formula & space group & system & method & remark & result & observed \\
\hline
TaMoS2Te2 & - & W_Ta center in a sheet, site fraction 1/6 & HSEsol & - & electronic density of states near the Fermi level (within about 0.4 eV) 0.322 states/eV per atom & - \\
Pb3Zn2S5 & C2/m & H_i⁰ center, 30-atom supercell, elemental reference states & r2SCAN+rVV10 & doubtful: it includes the strain energy of another functional's geometry & defect formation enthalpy ΔH_f 0.93 eV & - \\
(010)-oriented SrCuInS3 surface & P21/m & film 7.8 angstroms in thickness & r2SCAN+D3(BJ)-ATM & - & electron affinity (EA) 3.12 eV & - \\
ZrTiTe3 & P21/m & (010) surface, 7.6 Å film & r2SCAN+SOC & - & electron affinity (EA) 4.57 eV & - \\
Mg5PdIn & P4/mmm & Hg_In center, site fraction 1/4 & r2SCAN+SOC & - & electronic density of states near the Fermi level (within about 0.4 eV) 0.342 states/eV per atom & - \\
MgZnGaAl2 & I4mm & Pb_Mg center, site fraction 1/5 & LDA & doubtful: it includes the strain energy of another functional's geometry & substitution energy 0.71 eV & - \\
Pb8S5Se3 & Pmm2 & neutral Pb vacancy (site 2 of 8), 32-atom cell & HSE06 & - & computed width of the largest electronic gap close to E_F 0.902 eV; computed E_LUMO − E_HOMO 0.000 eV & - \\
(100)-oriented Sc2Cu2Sn surface & P4/mbm & film 3.5 angstroms in thickness & LDA & - & electronic density of states near the Fermi level (within about 0.2 eV) 1.012 states/eV per atom & - \\
BaAuCu & P-6m2 & Pt_Au center, site fraction 1/8 & vdW-DF3-opt2 & doubtful: it includes the strain energy of another functional's geometry & substitution energy -0.17 eV & - \\
Si4C3Ge & Pmc21 & (110) surface, 8.6 Å film & r2SCAN & - & ionization energy 5.45 eV & - \\
AgCu9 & Pmmm & (110) surface, 6.3 Å film & PBEsol & - & surface energy per unit area 1.50 J/m2 & - \\
Ba3SrTa2O9 & P63/m & - & r2SCAN & - & length of lattice vector a 6.089 Å; lattice parameter c 15.50 Å & a = 6.078, c = 15.336 Å (diffraction) \\
CaPdCuGa & R3m & (11-20) surface, 4.3 Å film & PBEsol & - & electronic density of states near the Fermi level (within about 0.2 eV) 0.285 states/eV per atom & - \\
ordered Ta2.5Nb0.5S4 & Pm & - & PBEsol & - & volume per atom 18.7 Å³ per atom & - \\
Cs2SrSn2Se4 & C2/m & V_Se⁰ center (7-fold site), 27-atom supercell, elemental reference states & PBEsol & - & defect formation enthalpy ΔH_f 2.44 eV & - \\
(001)-oriented magnesium titanium trioxide surface & P-1 & film 10.1 angstroms in thickness & rigid-ion Morse (force field) & - & surface energy per unit area 0.89 J/m2 & - \\